Simulation summary

In the lab, La2Zn5Pb (Cmcm) shows a volume of 21.98 Å³/atom (200 K, diffraction).
Task: estimate the DFT-r2SCAN result for La2Zn5Pb in #63.
Answer: mean atomic volume 22.0 Å³/atom

Task: estimate the DFT-r2SCAN result for BaNi2Ge in #59.
Answer: mean atomic volume 20.5 Å³/atom

Task: estimate the DFT-r2SCAN result for Sc4Se3S in R-3m.
Answer: mean atomic volume 19.7 Å³/atom

Q: What does DFT-r2SCAN give for Fe6Ga2Al in #164?
A: The mean atomic volume is 12.4 Å³/atom.

Q: What does vdW-DF3-opt2 give for InGeSe in #166?
A: The mean atomic volume is 27.7 Å³/atom.

Measurements on BaAg2Sn2 (I4/mmm) find a volume of 26.26 Å³/atom (diffraction).
Q: What does DFT-r2SCAN give for BaAg2Sn2 in I4/mmm?
A: The mean atomic volume is 27.1 Å³/atom.

Task: estimate the r²SCAN+rVV10 result for Dy2O2(SO4) in #15.
Answer: mean atomic volume 11.6 Å³/atom

Q: What does r²SCAN+rVV10 give for CdSn2As2 in #166?
A: The mean atomic volume is 25.0 Å³/atom.